DFT results

r²SCAN+rVV10 gives BiPO4 (I4_1/amd, tetragonal) a volume per atom of 13 A^3/atom. In the lab, BiPO4 (P21/m) shows a volume of 13.44 Å³/atom (diffraction). HSE06+D3 gives Cd2IBr3 (Pm, monoclinic) a volume per atom of 30 A^3/atom. r²SCAN gives Sr2Mg3Al (P6_3/mmc, hexagonal) a volume per atom of 29 A^3/atom. r²SCAN+rVV10 gives Ga2Te3 (Cc, monoclinic) a volume per atom of 31 A^3/atom. r²SCAN+rVV10 gives PbZnVO4(OH) (P2_12_12_1, orthorhombic) a volume per atom of 12 A^3/atom. r²SCAN+rVV10 gives Li3NbS4 (P-43m, cubic) a volume per atom of 27 A^3/atom. r²SCAN+rVV10 predicts that RbAu (Cmcm, orthorhombic) has a volume per atom of 35 A^3/atom. In experiments on RbAu (Pm-3m), the volume is 34.41 Å³/atom (293 K, diffraction). r²SCAN predicts that Ta4NiH5 (I-4m2, tetragonal) has a volume per atom of 10 A^3/atom. r²SCAN gives YAg3Zn2 (P6/mmm) a volume per atom of 19 A^3/atom. r²SCAN+rVV10 predicts that RbPtTl4Te2 (P4/mmm) has a volume per atom of 32 A^3/atom. HSE06 gives Y3InSb4O16 (P2/c, monoclinic) a volume per atom of 13 A^3/atom. HSE06 predicts that NaPb2IO6 (Fm-3m) has a volume per atom of 14 A^3/atom.